r2SCAN meta-GGA predicts that Na3BeAlSi2O8 (P21212) has a cell volume per atom of 12 A^3/atom. As measured, SrCrO4 (P21/c) has a volume of 14.26 Å³/atom (diffraction). r2SCANh gives SrCrO4 (strontium chromate) (P21/c) a cell volume per atom of 14 A^3/atom. Experimentally, BaTeO3 (P21/m) has a volume of 18.76 Å³/atom (diffraction). r2SCAN+rVV10 gives BaTeO3 (barium tellurite) (P21/m) a cell volume per atom of 18 A^3/atom. r2SCAN+rVV10 gives Ba2PbCeO6 (R-3) a cell volume per atom of 16 A^3/atom.